Computed values

When Cu2Pd3 (#166) (P = 8 GPa) is calculated with DFT-PBEsol, the wavenumber of the lowest-lying optical phonon at the Brillouin zone centre (negative if imaginary) is 65.82 cm^-1. When Al3P2As (P3m1) (at 2 GPa) is calculated with DFT-PBEsol (remark: without LO-TO splitting), the highest optical phonon frequency at Γ is 447 cm^-1. When Na6S2Se (#139) is calculated with r²SCAN+D3(BJ) (remark: doubtful: it includes the strain energy of another functional's geometry), the formation energy from the elements is -1.32 eV/atom. We ran DFT-PBEsol on Ag2IrMg6 (#164) and found that its ρ(300 K) is 9.3 μΩ cm. We ran DFT-PBEsol on Al3PAsSb (#21) (remark: doubtful) and found that its static k value is 12.2. We ran DFT-PBEsol on Sn2Pb3S4Se (#160) (+0.8% (0001) biaxial strain) and found that its wavenumber of the lowest-lying optical phonon at the Brillouin zone centre (negative if imaginary) is 32.05 cm^-1. When Sb2S2Se (#166) is calculated with HSE06+D3, the calculated bandgap energy is 0.99 eV. Measurements on Sb2S2Se (alloy, Pnma) find a band gap of 1.42 eV (film, optical transmission). When NbRuCo2 (P4/mmm) is calculated with DFT-PBEsol, the electronic DOS in a window of about ±0.2 eV centered on the Fermi energy is 1.028 states/eV per atom and the mean Fermi velocity ⟨vF⟩ is 3.330 10⁵ m/s. We ran sX-LDA on Ag2HgGeTe2S2 (C2) and found that its harmonic mean of the directional hole effective masses is 0.293 m_0. We ran DFT (r2SCAN) on PoGa2S4 (I4/m) (+3.6% biaxial strain in the (001) plane) and found that its strain component in the direction normal to (001) is -0.580 %. When SnTiHf2C4 (#156) is calculated with DFT (r2SCAN), the cell volume per atom is 15.1 Å3/atom. We ran GFN1-xTB (tight binding) on CSi9 (#82) and found that its modulus of rigidity (Hill average) is 54.56 GPa, its VRH-averaged elastic modulus E is 139.3 GPa, its elastic stiffness coefficient c11 is 165.4 GPa, its elastic stiffness coefficient c12 is 66.94 GPa and its elastic stiffness coefficient c13 is 79.31 GPa.